DFT (LDA) run on TiCoNi2Ge2 (P4mm, tetragonal) (remark: doubtful: it includes the strain energy of another functional's geometry) finished: heat of formation = -0.3 eV per atom
DFT-PBEsol run on Ru3NiAl4 (Cmmm, orthorhombic), -0.8% uniaxial strain along [001] finished: mean density of states in a window of roughly ±0.2 eV centred on EF = 0.526 states/eV per atom, strain-induced change in total energy = 0.667 meV per atom, σ_uniaxial (tensile > 0) = -1.954 GPa
SevenNet-l3i5 (machine-learned potential) run on Cr6InP (Pm-3, cubic) finished: heat of formation = -0.1 eV per atom
r²SCAN+SOC run on ordered In0.625Ga0.375As (C2/m, monoclinic) finished: cell volume per atom = 21 Å3/atom
SCAN run on Zr2WAu (P4/mmm, tetragonal) (remark: doubtful: it includes the strain energy of another functional's geometry) finished: heat of formation = -0.4 eV per atom
M06-SX run on Sc2CI2 (P-3m1, trigonal), -1.5% biaxial strain in the (0001) plane, other dimensions held finished: calculated smallest valence-to-conduction band gap at the same k-point = 2.109 eV
r²SCAN+rVV10 run on W2MoTe6 (P-6m2) finished: heat of formation = -0.1 eV per atom
RPA@r²SCAN run on Ag2Zn5Al (I4/mmm, tetragonal), started as I4mm finished: structural energy difference relative to the I4/mmm form = 0.27 meV per atom
DFT-r2SCAN run on NbNi5 (F-43m, cubic), at 6 GPa finished: a-axis lattice constant = 6.475 Å, crystallographic density Dx = 9.454 g/cm^3, average nearest-neighbor distance = 2.413 Å, shortest Nb–neighbor distance in the first coordination shell = 2.686 Å, first-shell Nb bond distance (max.) = 2.804 Å, relative volume change = -2.403 %
DFT-r2SCAN run on barium iron molybdate (P4/mmm, tetragonal) (remark: doubtful) finished: cell volume per atom = 13 Å3/atom; vs experimental value: Ba2FeMoO6 (Fm-3m): volume 13.13 Å³/atom (diffraction)
DFT-r2SCAN run on Mn4Rh4CoIr3Si4 (P-43m, cubic) finished: cell volume per atom = 13 Å3/atom
DFT (LDA) run on CaGdIrPt (Amm2, orthorhombic) finished: net magnetic moment μ = 1.7 μB per atom